bond-order (force field) run on tetragonal Cd1 Te5 Zn4 [I-4m2, no. 119] finished: average volume per atom = 28.6 Å3/atom
PBE run on Ni4Hg3Sn3 [P2/m], -1.5% biaxial strain in the (001) plane finished: average volume per atom = 18.3 Å3/atom
rev-vdW-DF2 run on monoclinic Ge1 O4 Sn3 [P21, no. 4], -1% isotropic strain within the (010) plane finished: average volume per atom = 17.9 Å3/atom
PET-MAD-S 1.6 (machine-learned potential) run on rock-salt ScS [Fm-3m, no. 225] finished: average volume per atom = 17.7 Å3/atom [measured: volume = 17.23 Å³/atom (diffraction)]
PBE+D3(BJ) run on rhombohedral Bi1 S3 Sb1 [R3m, no. 160], -1.5% uniaxial strain parallel to [1-100] finished: average volume per atom = 24.3 Å3/atom
PBE run on monoclinic Al2 Ga1 N2 P1 [P21, no. 4], +2% uniaxial strain parallel to [100] finished: average volume per atom = 13.8 Å3/atom
PBE run on rhombohedral Bi1 K1 Li6 O6 [R-3m, no. 166], +1.5% uniaxial strain parallel to [1-100] finished: average volume per atom = 11.1 Å3/atom [measured: unstrained Bi1 K1 Li6 O6 (R-3m): volume = 10.65 Å³/atom (293 K, diffraction)]
MACE-MPA-0 (machine-learned potential) run on monoclinic Ni1 Si4 Ti3 [Pm, no. 6] finished: average volume per atom = 14.0 Å3/atom
optB88-vdW run on monoclinic S1 Se3 Sn8 Te4 [C2/m, no. 12] finished: average volume per atom = 31.2 Å3/atom
PBEsol run on α-TiO finished: average volume per atom = 10.5 Å3/atom [measured: volume = 10.80 Å³/atom (diffraction)]
r²SCAN run on LaCuOSe [P4/nmm] finished: average volume per atom = 18.1 Å3/atom [measured: volume = 18.19 Å³/atom (diffraction)]
LDA run on rhombohedral Sb2 Te3 [R-3m, no. 166], -0.75% uniaxial strain parallel to [11-20] finished: average volume per atom = 31.3 Å3/atom [measured: unstrained Sb2 Te3 (R-3m): volume = 31.24 Å³/atom (diffraction)]
MACE-MPA-0 (machine-learned potential) run on alpha-Sn, +1% isotropic strain within the (001) plane finished: average volume per atom = 36.1 Å3/atom [measured: unstrained Sn (Fd-3m): volume = 34.19 Å³/atom (diffraction)]
PBEsol run on orthorhombic Ni1 Pt1 Si2 [Pmc21, no. 26], under 10 GPa finished: average volume per atom = 12.7 Å3/atom
LDA run on SiGe [Imm2] finished: average volume per atom = 21.8 Å3/atom
PBE run on tetragonal Hg2 S1 Te1 [P4/mmm, no. 123], under 1 GPa finished: average volume per atom = 25.3 Å3/atom
PBE+D3(BJ) run on O1-NiO2 [P-3m1, no. 164] finished: average volume per atom = 10.1 Å3/atom
PBE run on orthorhombic N6 Ti3 V1 W2 [Amm2, no. 38], under 6 GPa finished: average volume per atom = 9.5 Å3/atom
r²SCAN run on monoclinic Ge3 Si2 Sn1 [Cm, no. 8], chemically ordered, Cm finished: average volume per atom = 23.6 Å3/atom
optB88-vdW run on delafossite CuRhO2 finished: average volume per atom = 12.1 Å3/atom [measured: volume = 11.71 Å³/atom (diffraction)]
MACE-MPA-0 (machine-learned potential) run on Co5AgCu2 [Pm] finished: average volume per atom = 12.1 Å3/atom
SevenNet-l3i5 (machine-learned potential) run on cubic Ge1 Hf1 O4 [F-43m, no. 216] finished: average volume per atom = 25.6 Å3/atom [measured: Ge1 Hf1 O4 (I41/a): volume = 10.34 Å³/atom (diffraction)]
PBE+D3(BJ) run on O1 Zn1 finished: average volume per atom = 12.1 Å3/atom [measured: volume = 11.80 Å³/atom (diffraction)]
AM05 run on 2H-GaAs, +3.6% uniaxial strain parallel to [0001] finished: average volume per atom = 23.8 Å3/atom [measured: unstrained GaAs (F-43m): volume = 22.59 Å³/atom (diffraction)]